DFT results

- Ti<sub>2</sub>Co<sub>3</sub>NiSiGe<sub>3</sub> (P1, #1): r2SCAN+SOC calculated energy gap 0.00 eV
- Ba<sub>2</sub>CN<sub>2</sub>Cl<sub>2</sub> (C2/m, #12), lattice parameters set to Eu<sub>2</sub>CN<sub>2</sub>Cl<sub>2</sub> values: PBEsol (remark: doubtful) electron band mass 1.72 m0
- Nb2V2Si3 (C2/m): HSE06 atomic volume 14.4 Å³ per atom
- NbPt2Al (Fm-3m), on the lattice of NbRu2Al: BLYP density of states within about 0.2 eV of the Fermi energy 0.756 states/eV per atom, mean Fermi velocity ⟨v<sub>F</sub>⟩ 4.575 10⁵ m/s
- nickel palladium telluride (NiPd<sub>3</sub>Te<sub>6</sub>) (R3m, #160): PBEsol density 8.449 g/cm³, mean nearest-neighbour distance 2.631 Å, length of lattice vector a 3.985 Å, length of lattice vector c 49.02 Å, mean distance d<sub>avg</sub> of the 6 nearest atoms from the Ni site 2.546 Å
- lithium tantalum oxide (Li<sub>3</sub>TaO<sub>4</sub>) (Pmn2<sub>1</sub>, #31), under 5 GPa pressure: r²SCAN atomic volume 10.0 Å³ per atom [measured: Li3TaO4 (C2/c) at ambient pressure: volume = 9.43 Å³/atom (293 K, diffraction)]
- VCrP (P-62m): MACE-MPA-0 (machine-learned potential) lowest zone-centre optic mode frequency (negative when imaginary) 121.5 cm⁻¹
- V<sub>2</sub>FePtNi<sub>4</sub>Pd<sub>4</sub> (P1, #1): PET-OMat-S (machine-learned potential) (remark: without LO-TO splitting) ω<sub>max</sub>(Γ) 256 cm⁻¹